Computed values

According to PBEsol, As substituting for C in C (space group Fd-3m) (1 in 54) has a calculated largest spacing between adjacent energy levels near the Fermi level of 3.629 eV and a calculated ε(lowest unoccupied) − ε(highest occupied) of 0.000 eV. In the lab, undoped C (diamond, Fd-3m) shows a band gap of 5.47 eV.
According to PBE, MnCr$_2$O$_4$ (space group Fd-3m) has a calculated largest spacing between adjacent energy levels near the Fermi level of 1.206 eV and a calculated ε(lowest unoccupied) − ε(highest occupied) of 1.206 eV. Experimentally, it has a band gap of 2.5 eV (single crystal, 10 K, optical conductivity onset from reflectivity).
At the PBE level, a neutral Se vacancy in CdZnSeTe (space group P3m1) (36-atom cell) shows a calculated largest spacing between adjacent energy levels near the Fermi level of 1.042 eV and a calculated ε(lowest unoccupied) − ε(highest occupied) of 1.042 eV.
At the HSE06 level, tin substituting for antimony in ordered AlP$_{0.5}$Sb$_{0.5}$ (space group P-4m2) (substitution level 1/8) shows a calculated largest spacing between adjacent energy levels near the Fermi level of 0.768 eV and a calculated ε(lowest unoccupied) − ε(highest occupied) of 0.000 eV.
According to optB88-vdW, a neutral Se-on-Te antisite (site 2 of 7) in W4SeTe7 (space group Pm) (24-atom cell) has a calculated largest spacing between adjacent energy levels near the Fermi level of 0.617 eV and a calculated ε(lowest unoccupied) − ε(highest occupied) of 0.617 eV.
At the HSE06@PBE level, a neutral missing selenium atom (next to 3 Mo) in ordered W$_{0.5}$Mo$_{0.5}$Se$_2$ (space group P-6m2) (24-atom simulation cell) shows a calculated largest spacing between adjacent energy levels near the Fermi level of 0.735 eV and a calculated ε(lowest unoccupied) − ε(highest occupied) of 0.735 eV. Experiment gives W0.5Mo0.5Se2 (monolayer, P63/mmc) an optical gap of 1.65 eV (monolayer, 12 K, photoluminescence).
According to PBEsol, nitrogen substituting for oxygen (6-fold site) in hexagonal Y$_2$O$_3$ (space group P-3m1) (with 11.1% nitrogen) has a calculated largest spacing between adjacent energy levels near the Fermi level of 2.806 eV and a calculated ε(lowest unoccupied) − ε(highest occupied) of 0.000 eV. When undoped Y2O3 (cubic, Ia-3) is measured, the band gap is 5.6 eV.
At the LDA level, nitrogen substituting for oxygen (next to 3 Mg and 1 Zn) in ordered Mg$_{0.5}$Zn$_{0.5}$O (space group P3m1) (substitution level 1/16) shows a calculated largest spacing between adjacent energy levels near the Fermi level of 1.169 eV and a calculated ε(lowest unoccupied) − ε(highest occupied) of 0.000 eV. Measurements on Mg0.5Zn0.5O (alloy) find a band gap of 4.5 eV (film, metastable solid solution).